DFT results

Experimentally, WS2 (layered van der Waals crystal, P63/mmc) has a band gap of 1.4 eV (300 K, ionic liquid-gated ambipolar transistor transfer curves). With r²SCAN+rVV10, we obtain for 2H-tungsten(IV) sulfide (P6$_3$/mmc, No. 194) (uniaxial [1-100] strain of -4.5%, laterally clamped) a computed electronic band gap of 1.2 eV. Calculations on KTaF6 (R-3) (on the lattice of TlTaF6) with HSE06 yield a computed electronic band gap of 8.7 eV. As measured, MgZn2O3 (alloy, P63mc) has a band gap of 3.99 eV (film, optical transmission). Calculations on MgZn$_2$O$_3$ (magnesium zinc oxide) (P3m1, No. 156) (+2% equibiaxial strain in (0001)) with rSCAN yield a computed electronic band gap of 1.8 eV. Calculations on Ti2Ag (I4/mmm) with HSE12s yield a computed electronic band gap of 0.0 eV. Calculations on InB$_3$As$_4$ (P-4m2, No. 115) with HSE06 yield a computed electronic band gap of 0.7 eV. With r²SCAN, we obtain for ordered Mg$_{0.5}$Cd$_{0.5}$S$_{0.5}$Se$_{0.5}$ (Pmm2, No. 25) (under 1 GPa pressure) a computed electronic band gap of 2.2 eV. With DSH, we obtain for Cs2Rb2AuI2Cl (P2/m) a computed electronic band gap of 5.0 eV. Experiment gives YN (Fm-3m) a band gap of 1.5 eV. With SG4, we obtain for rock-salt YN (Fm-3m) (remark: doubtful: the gap is so narrow that the bands may be crossed or inverted) a computed electronic band gap of 0.1 eV. Calculations on Cs2Cu2Cl2IBr (Amm2) with PBEsol yield a computed electronic band gap of 1.7 eV. With HSE06, we obtain for Hf2RuCu (Fm-3m) (+0.8% uniaxial strain along [110]) a computed electronic band gap of 0.0 eV. Calculations on CaCu$_2$GeTe$_4$ (I-42m, No. 121) (-0.8% equibiaxial strain in (100)) with HSE03 yield a computed electronic band gap of 1.2 eV. Experiment gives unstrained Cu2GeSe3 (Imm2) a band gap of 0.8 eV. With AM05, we obtain for orthorhombic copper germanium selenide (+1% equibiaxial strain in (001)) a computed electronic band gap of 0.0 eV. As measured, Hg0.25Cd0.75Te (alloy, F-43m) has an optical gap of 1.03 eV (film, electrodeposited, annealed at 300 C, optical absorption). With AM05, we obtain for ordered Hg$_{0.25}$Cd$_{0.75}$Te (I-42m, No. 121) a computed electronic band gap of 0.3 eV. Calculations on the Al-La-Pt-Ga compound Al$_2$LaPtGa (I4mm, No. 107) with HSE06 yield a computed electronic band gap of 0.0 eV. Calculations on the Pt-Cu-Ag-Zn compound PtCuAgZn (P4mm, No. 99) with WC yield a computed electronic band gap of 0.0 eV. Calculations on Sc$_2$Sb (scandium antimonide) (P4/nmm, No. 129) with r²SCAN+rVV10 yield a computed electronic band gap of 0.0 eV. With HISS, we obtain for Zn$_2$HgSeTe$_2$ (P2, No. 3) (remark: doubtful) a computed electronic band gap of 0.8 eV. With HSE06, we obtain for KLa$_2$NbO$_6$ (potassium lanthanum niobium oxide) (C2/m, No. 12) (-1% equibiaxial strain in (001)) a computed electronic band gap of 5.3 eV. With DD-r²SCANH, we obtain for MgMoN2 (P63/mmc) a computed electronic band gap of 1.2 eV. Calculations on Sr$_2$ZnNBi (P2$_1$/m, No. 11) with M06-SX yield a computed electronic band gap of 0.8 eV. With rev-vdW-DF2, we obtain for the Ti-Zr-Zn compound Ti$_2$ZrZn$_3$ (P4/mmm, No. 123) a computed electronic band gap of 0.0 eV. Calculations on V$_5$S$_4$ (vanadium sulfide) (I4/m, No. 87) with PBEsol yield a computed electronic band gap of 0.0 eV. With PBEsol+DMFT, we obtain for Fe2Co (I4/mmm) (at 16 GPa) a computed electronic band gap of 0.0 eV. With HSE06, we obtain for Cd2SnS2Se (P3m1) (on the lattice of Pb2SnS2Se) (remark: doubtful: a control may not isolate what it is meant to, or may not be quite as described) a computed electronic band gap of 0.9 eV.